crystal	space group	system	theory	V/N [A^3/atom]	lab value
Tl4WTeO12	P321	-	r2SCAN+rVV10	13	-
Zr2TiC3	C2/m	-	DFT (r2SCAN)	12	-
Mg2Zr6N9	C2	-	DFT (r2SCAN)	12	-
ScNiAl2	Cmcm	-	DFT (r2SCAN)	16	-
Li5PbGa3F18	P321	-	r2SCAN+rVV10	11	-
Mn3Nb7O14	Cmcm	-	DFT (r2SCAN)	12	-
Sc3As2Te	I4/mmm	-	DFT (r2SCAN)	22	-
Ba24HgHf5O34(O2)	P1	-	r2SCAN0	18	-
Ba8Co5Ge7O28	P1	-	r2SCAN+U	16	-
Cs3Pd3In4Ga	P-6m2	-	r2SCAN+rVV10	41	-
Mn5Ir4B24	P2/m	-	DFT (r2SCAN)	8	-
Ta2Si3As	P3112	-	DFT (r2SCAN)	15	-
LiCu2Al	Fm-3m	-	DFT (r2SCAN)	12	-
HfAgAsO	P4/nmm	-	DFT (r2SCAN)	16	-
PdPtSi2	Pmc21	-	DFT (r2SCAN)	15	-
Al2GeS2	P-3m1	-	r2SCAN+D4	22	-
Sr21Zn41Si3P40	P1	-	LAK	21	-
GeSiS3	P21	-	r2SCAN+rVV10	24	-
ordered ZrTe0.5S1.5	P-3m1	-	r2SCAN+rVV10	25	-
Na19Ag4InGe8Se28	P-1	-	HSEsol	25	-
CsF	P63/mmc	-	DFT (r2SCAN)	27	CsF (Fm-3m): volume 27.11 Å³/atom (diffraction)
CaAl2O4	P21/m	-	DFT (r2SCAN)	11	CaAl2O4 (P21/c): volume 12.73 Å³/atom (diffraction)
Mg3Ti2H	P63/mmc	no spin	DFT (r2SCAN)	17	-
Tl2SiF6	Fm-3m	-	DFT (r2SCAN)	17	-